First-principles data

[DFT (PBEsol)] GeSi2O6 (C222), -0.8% uniaxial strain along [001]: atomic volume = 15 A^3/atom
[rev-vdW-DF2] NbTaS2Se2 (P3m1), +3% biaxial strain in the (0001) plane: atomic volume = 22 A^3/atom
[PET-MAD-S 1.6 (machine-learned potential)] 413 MAX phase Ti4AlN3: atomic volume = 11 A^3/atom [observed: volume 11.33 Å³/atom (diffraction)]
[SevenNet-0 (machine-learned potential)] KLaHf2O6 (potassium lanthanum hafnium oxide) (Amm2): atomic volume = 14 A^3/atom